Simulation summary

AlGa2N3 [Cm, No. 8] / PBEsol+D3 / computed bandgap: 2.46 eV [lab value: AlGa2N3 (alloy, P63mc): band gap 4.09 eV (film, photoluminescence peak)]
S5Sn2Te3Ti2 [Pm, No. 6] / PBE+D3(BJ) / computed bandgap: 0.00 eV